Computed values

* Na2O2Zn in P21/c: HSE06 calculated band gap 3.1 eV
* S2Sr in I4/mcm: r²SCAN calculated band gap 1.7 eV [measured: S2Sr (C2/c): band gap 2.47 eV (nanostructure, diffuse reflectance)]
* CsSr2Nb3O10 in P4/mmm: HSE06 calculated band gap 3.0 eV
* O13V6 in C2: HSE06 calculated band gap 1.8 eV [measured: O13V6 (phase not stated): band gap 0.12 eV (100 K, insulating phase, approximate, angle-integrated photoemission gap, soft X-ray photoemission)]
* SeTe2 in P63mc: HSE06 (remark: without spin-orbit coupling) calculated band gap 0.5 eV
* ScInSe2 in R-3m: HSE06 calculated band gap 0.5 eV
* BeCu2S4Sn in I-42m: HSE06 calculated band gap 1.2 eV
* double perovskite Ba2MnO6W: HSE06 calculated band gap 3.2 eV
* BeI4Li2 in I-4: HSE06 calculated band gap 4.9 eV
* CuF6Ta in P42/mcm: HSE06 calculated band gap 3.0 eV
* In2Y3Zn in P4/mmm: PBEsol calculated band gap 0.0 eV
* RbS2Sc in R-3m: HSE06 calculated band gap 2.8 eV
* CaLa2Te4 in I-42d: G0W0 with spin-orbit coupling calculated band gap 2.0 eV
* BaIn2Te2S2 in Cccm: G0W0 with spin-orbit coupling calculated band gap 2.9 eV
* BaThN2 in P63/mmc: HSE06 calculated band gap 1.2 eV
* Pd4Sb4Zr3 in I-42m: HSE06 with spin-orbit coupling calculated band gap 0.9 eV
* antiperovskite Mn3NNi in Pm-3m: r²SCAN calculated band gap 0.0 eV
* Pd2SrZn3 in P6/mmm: r²SCAN calculated band gap 0.0 eV
* PS4Y in P-1: HSE06 calculated band gap 3.0 eV
* β-B6O: HSE06 calculated band gap 2.8 eV
* AlH5Rb2 in P4/mmm: HSE06 calculated band gap 3.2 eV
* HfSbTe in Immm: r²SCAN calculated band gap 0.0 eV
* Ga2SiS in P-3m1: r2SCAN+rVV10 calculated band gap 0.0 eV
* gamma-Ca2O4Si: HSE06 calculated band gap 6.0 eV